Task: estimate the r²SCAN+rVV10 result for AgNa<sub>5</sub>Sb<sub>2</sub> (space group R-3m).
Answer: shear modulus 8.7 GPa and Young's modulus 23.4 GPa

Q: What does DFT-HSE06 give for Hg<sub>2</sub>PbF<sub>6</sub> (space group I4/mmm)?
A: The calculated least direct gap is 3.67 eV.

Q: What does r²SCAN+U+rVV10 give for Ni4CrCl10 (space group C2/m)?
A: The energy of formation is -1.08 eV/atom.

Q: What does DFT-r2SCAN give for PtNaAs (space group P2<sub>1</sub>3)?
A: The volume is 22.4 Å³/atom.

Task: estimate the DFT-PBE result for half-Heusler PtLuSb (space group F-43m).
Answer: energy of formation -1.16 eV/atom

Q: What does r²SCAN+D4 give for BiSb<sub>3</sub>Te<sub>6</sub> (space group R3m)?
A: The energy of formation is -0.16 eV/atom.

Q: What does DFT-r2SCAN give for KBCl<sub>4</sub> (space group I-42m)?
A: The density is 1.93 g/cm³, the energy above competing phases is -44 meV/atom and the cohesive energy is 3.58 eV/atom.

Q: What does DFT-HSE06 give for HgPbF<sub>4</sub> (space group R-3m)?
A: The calculated least direct gap is 4.25 eV.

Task: estimate the r²SCAN+rVV10 result for AuIn2SnP3 (space group P3m1).
Answer: density 5.69 g/cm³, energy above competing phases 83 meV/atom and cohesive energy 3.49 eV/atom

Q: What does r²SCAN0 give for BeBaF<sub>4</sub> (space group I4<sub>1</sub>/a)?
A: The volume is 13.8 Å³/atom.
As measured, BeBaF4 (Pnma) has a volume of 13.86 Å³/atom (diffraction).

Task: estimate the r²SCAN+rVV10 result for K2NiCl6 (space group Fm-3m).
Answer: calculated band gap 0.57 eV

Task: estimate the DFT-r2SCAN result for Co2FeAl (space group I4/mmm).
Answer: energy of formation -0.37 eV/atom
Measurements on Co2FeAl (alloy, Pm-3m) find a formation enthalpy of -90 kJ/mol (298 K, high-temperature direct synthesis calorimetry).

Q: What does DFT-r2SCAN give for Pt<sub>2</sub>FeLi (space group P4/mmm)?
A: The calculated band gap is 0.00 eV.

Task: estimate the PBEsol+DMFT at 600 K, paramagnetic result for Hf<sub>2</sub>MnSrO<sub>6</sub> (space group Cmcm) (double counting: following, kelvin: 600).
Answer: gap of the paramagnet by DMFT 4.7 eV, paramagnet's largest lasting local moment along one axis by DMFT 4.9 μB and largest instantaneous local moment along one axis by DMFT 4.87 μB

Q: What does r²SCAN+rVV10 give for V<sub>2</sub>Te<sub>2</sub>I (space group P3m1) (remark: the magnetic order is undecided)?
A: The net moment is 1.00 μB/atom.

Q: What does DFT-r2SCAN give for Y<sub>2</sub>NCl<sub>3</sub> (space group C2/c)?
A: The net moment is 0.00 μB/atom.

Q: What does DFT-r2SCAN give for LuAlO3 (space group Pnma)?
A: The electronic permittivity by r2SCAN is 3.82.

Task: estimate the DFT-r2SCAN result for Al<sub>6</sub>CaNa<sub>2</sub> (space group P-3m1).
Answer: energy of formation -0.10 eV/atom

Q: What does DFT-r2SCAN give for Ni<sub>12</sub>TiZr<sub>3</sub> (space group P-6m2)?
A: The net moment is 0.00 μB/atom.

Task: estimate the rev-vdW-DF2 result for Pb<sub>2</sub>BaO<sub>3</sub> (space group Cm).
Answer: net moment 0.00 μB/atom

Task: estimate the HSE06+D3 result for ZnCu<sub>2</sub>SiSe<sub>4</sub> (space group I-42m).
Answer: calculated band gap 1.76 eV
In the lab, ZnCu2SiSe4 (wurtz-stannite, Pmn21) shows a band gap of 2.2 eV (indirect, E parallel to c, extrapolated to 0 K).

Q: What does LDA against the same mixture give for BiCuSeCl2 (space group Pnma) (compare: mixture)?
A: The energy in LDA above the mixture of its competing phases is 32 meV per atom.

Task: estimate the r²SCAN+U fit to orders, Monte Carlo result for CoLiF<sub>4</sub> (space group I4<sub>1</sub>md) (transition: Néel).
Answer: Néel temperature by the fit to orders 72 K
Measurements on CoLiF4 (P21/c) find a Néel temperature of 150 K (by neutron diffraction, on a powder).

Task: estimate the DFT-PBE result for AlLi<sub>3</sub>K<sub>2</sub>Se<sub>4</sub> (space group C222).
Answer: volume 24.5 Å³/atom

Q: What does DFT-r2SCAN give for pyrite-type PdF<sub>2</sub>?
A: The shear modulus is 35 GPa and the Young's modulus is 96 GPa.

Q: What does DFT-r2SCAN give for Sc3Co3Ge2Si (space group P-62m)?
A: The calculated band gap is 0.00 eV.

Q: What does DFT-r2SCAN give for HgBi<sub>2</sub>O<sub>6</sub> (space group P-31m)?
A: The density is 9.07 g/cm³, the energy above competing phases is 115 meV/atom, the cohesive energy is 3.16 eV/atom and the states at Fermi level is 0.05 per eV per atom.

Q: What does a learned potential, which relaxed it where DFT didn't give for Ba3Mn2Fe2O8 (space group P1)?
A: The volume, as a learned potential alone relaxes it is 17.18 Å³ per atom, the formation energy, as a learned potential alone relaxes it is -2.287 eV per atom and the energy above rivals, as a learned potential alone relaxes it is 74 meV per atom.

Q: What does DFT-PBE give for KLaTe2 (space group P63/mmc)?
A: The net moment is 0.00 μB/atom.

Q: What does DFT-PBE give for GdPaO4 (space group P4/mmm)?
A: The density is 9.40 g/cm³, the energy above competing phases is 3 meV/atom and the cohesive energy is 7.52 eV/atom.

Task: estimate the DFT-r2SCAN result for MgGeF6 (space group R-3).
Answer: net moment 0.00 μB/atom

Task: estimate the DFT-r2SCAN result for Ni<sub>4</sub>K<sub>3</sub>F<sub>12</sub> (space group Im-3m).
Answer: density 3.95 g/cm³, energy above competing phases 19 meV/atom, cohesive energy 4.17 eV/atom and states at Fermi level 0.89 per eV per atom